HSE06 gives Sr8IrRu3 (space group Pm-3m) (remark: doubtful: the cell and its end members may not have kept one structure) a mixing energy relative to Sr₂Ir and Sr₂Ru in the Fm3̄m structure of -12.99 meV per atom.

HSE06 predicts that Mg₂CuAgSb₂ (space group #115) has a mean density of states in a window of roughly ±0.4 eV centred on EF of 0.092 states/eV per atom.

GGA-PBEsol predicts that Be₂AsN₃ (space group #36) (external pressure of 10 GPa) has a total (electronic + ionic) dielectric constant of 9.1.

GGA-PBEsol predicts that Ga2TeSe (space group R-3m) has a ρλ along the c-axis of 10.46 10⁻¹⁶ Ω m², a Voigt-Reuss-Hill Poisson ratio ν_VRH of 0.336, a longitudinal sound velocity vl (polycrystalline) of 3.781 km s⁻¹, an aggregate shear-wave velocity VS of 1.881 km s⁻¹ and a ΘD (elastic) of 223.6 K.

AM05 gives CuAl2-type Ta₂Ni (+3% (001) biaxial strain) a lowest optical phonon frequency at Γ (imaginary shown as negative) of 68.82 cm-1.

GGA-PBEsol predicts that LiNbO₂ (space group #194) (+2% equibiaxial strain in (101̄0), other strain components zero) (remark: without LO-TO splitting) has a highest phonon wavenumber at q = 0 (without LO–TO splitting) of 683 cm-1.

LDA predicts that MgCu4Sn-type MgYNi₄ has a computed bandgap energy of 0.00 eV.

r²SCAN gives LiO (space group #189) (+1% strain applied along the [11̄00] axis) an average transverse strain of -0.135 %.

PET-MAD-S 1.6 (machine-learned potential) predicts that YAlO₃ (space group #167) (+2.4% (0001) biaxial strain) has a volume of 10.5 Å3/atom. Experiment gives unstrained YAlO3 (P63/mmc) a volume of 12.34 Å³/atom (diffraction).

SevenNet-0 (machine-learned potential) predicts that Nb2TiMo (space group Fm-3m) (remark: without LO-TO splitting) has a highest phonon wavenumber at q = 0 (without LO–TO splitting) of 144 cm-1.

HSE06 predicts that HfCuAl (space group #187) has a mean density of states in a window of roughly ±0.2 eV centred on EF of 0.385 states/eV per atom, a shear modulus (VRH average) of 76.40 GPa, an E_Hill of 190.7 GPa, a C11 of 229.4 GPa, a C12 of 62.48 GPa and a C13 of 95.49 GPa.

HSEsol predicts that Au₂Ge₂BiSb (space group #6) (-1% strain applied along the [001] axis) (remark: doubtful: it relaxed to a cell whose proportions differ from the given one's by over 8%) has a mean density of states in a window of roughly ±0.2 eV centred on EF of 0.384 states/eV per atom, a strain energy per atom of 0.676 meV per atom and a uniaxial normal stress (compression negative) of -0.616 GPa.